DFT results

| Compound | Space group | Case | Theory | Average volume per atom [Å³ per atom] | measured |
|---|---|---|---|---|---|
| α-divanadium pentoxide | Pmmn, #59 | - | r2SCAN+rVV10 | 12 | volume 12.65 Å³/atom (diffraction) |
| Hg6O7Si2 | C2/m, #12 | - | DFT-r2SCAN | 18 | volume 16.74 Å³/atom (diffraction) |
| B3Nb2 | Cmcm, #63 | - | DFT-r2SCAN | 10 | - |
| Hf3ZrC4 | Pm-3m | - | DFT-PBEsol | 12 | - |
| BaCdSi | P4/nmm, #129 | - | optB86b-vdW | 28 | - |
| CoO6Sr2Ta | Cm, #8 | - | DFT-r2SCAN | 12 | - |
| Na7LiPt8As8S16 | P1 | - | rev-vdW-DF2 | 22 | - |
| epsilon1-Cu3Ge | Pmmn | - | DFT-HSE06 | 13 | - |
| Fe3NiO12Sr4 | Im-3m, #229 | - | DFT-r2SCAN | 11 | - |
| AcMg4N12NaZn12 | R3, #146 | - | r2SCANh | 12 | - |
| GaTb2Tc3 | P63/mmc, #194 | - | DFT-r2SCAN | 18 | - |
| ordered Mg0.2Zn0.8S | P21, #4 | - | DFT-r2SCAN | 20 | - |
| Ba16CrF48V7 | P-1, #2 | - | r2SCAN+U | 17 | - |
| BaPrAlTiO6 | P4mm | - | DFT-r2SCAN | 12 | - |
| ClI2La | I4/m, #87 | - | DFT-r2SCAN | 39 | - |
| Al2N4SiZn | Cmc21, #36 | - | DFT-r2SCAN | 10 | - |
| InMg5Sb4 | P-3m1, #164 | - | DFT-r2SCAN | 27 | - |
| AsInMgTe | R3m, #160 | - | DFT-r2SCAN | 31 | - |
| AgFeSe2 | Ibam, #72 | - | DFT-r2SCAN | 24 | - |
| Cd31Te32 | P-43m, #215 | no spin | DFT-r2SCAN | 35 | - |
| CsNb2NdO7 | Pmc21, #26 | - | DFT-PBEsol | 15 | volume 15.13 Å³/atom (diffraction) |
| Ga2GeHfTiZn3 | Pmmm, #47 | - | DFT-r2SCAN | 16 | - |
| B4Cr3 | Immm, #71 | - | DFT-r2SCAN | 8 | volume 8.20 Å³/atom (diffraction) |
| As15CuGa15I | Cm, #8 | - | r2SCANh | 23 | - |
| LiMgNiZn3 | P63mc, #186 | - | DFT-HSE06 | 15 | - |
| C18MgSi17Ta36 | P-6m2, #187 | - | DFT-r2SCAN | 14 | - |
| Au3In7 | Im-3m, #229 | - | DFT-r2SCAN | 24 | - |
| GeMg3Te | Pmm2, #25 | - | r2SCAN+rVV10 | 26 | - |
| NiGaGe | R-3m | - | DFT-PBEsol | 15 | - |
| GeLi4Mg2S8Si3Te4 | P1, #1 | - | DFT-r2SCAN | 25 | - |
| AlAsGeO6 | P42nm, #102 | - | DFT-r2SCAN | 9 | - |
| SrMg2As2 | P-3m1 | - | r2SCAN+rVV10 | 25 | - |